DFT results

wurtzite MgSe by HSE06 → lattice parameter a 4.223 Å, length of lattice vector c 6.805 Å, volumetric mass density 3.263 g/cm³, ⟨dNN⟩ 2.573 Å, mean nearest-neighbour (NN) distance of selenium for a coordination number of 4 2.575 Å [expt.: a = 4.145, c = 6.723 Å (hexagonal); MgSe (phase not stated): density = 4.21 g/cm³]
BaAg2ZnSi (Imm2) by r2SCAN → lattice parameter a 4.534 Å, b lattice parameter 4.643 Å, length of lattice vector c 10.75 Å, volumetric mass density 6.554 g/cm³, ⟨dNN⟩ 2.789 Å, mean nearest-neighbour (NN) distance of silicon for a coordination number of 4 2.654 Å
CrNb2Rh (P4/mmm, tetragonal) by r2SCAN → lattice parameter a 3.110 Å, length of lattice vector c 6.311 Å, volumetric mass density 9.270 g/cm³, ⟨dNN⟩ 2.678 Å, mean nearest-neighbour (NN) distance of rhodium for a coordination number of 14 2.921 Å
BaCu2O2 (I4_1/amd, tetragonal) by HSE06 → lattice parameter a 5.755 Å, length of lattice vector c 10.07 Å, volumetric mass density 5.906 g/cm³, ⟨dNN⟩ 1.998 Å, mean nearest-neighbour (NN) distance of copper for a coordination number of 2 1.841 Å [expt.: a = 5.722, c = 10.064 Å (diffraction)]
GaMgPt (P6_3/mmc, hexagonal) by r2SCAN → lattice parameter a 4.369 Å, length of lattice vector c 5.865 Å, volumetric mass density 9.905 g/cm³, ⟨dNN⟩ 2.654 Å, mean nearest-neighbour (NN) distance of gallium for a coordination number of 3 2.522 Å
S2Ta, two-dimensional crystal, 2L, θ = 180°, S atop Ta by r²SCAN+D3(BJ) → lattice parameter a 3.325 Å, ⟨dNN⟩ 2.468 Å, vertical distance between the top and bottom atoms 9.264 Å, spacing d between monolayer centers in the bilayer 6.158 Å
Rb2SrCaAs2 (P-4m2) by r2SCAN → lattice parameter a 5.303 Å, length of lattice vector c 7.986 Å, volumetric mass density 3.316 g/cm³, ⟨dNN⟩ 3.189 Å, mean nearest-neighbour (NN) distance of arsenic for a coordination number of 4 3.050 Å
AgSeTl (P4/nmm, tetragonal) by HSE06 → lattice parameter a 4.378 Å, length of lattice vector c 8.290 Å, volumetric mass density 8.178 g/cm³, ⟨dNN⟩ 2.946 Å, mean nearest-neighbour (NN) distance of selenium for a coordination number of 4 2.783 Å [expt.: AgSeTl (TiNiSi type, Pnma): density = 8.93 g/cm³ (X-ray diffraction)]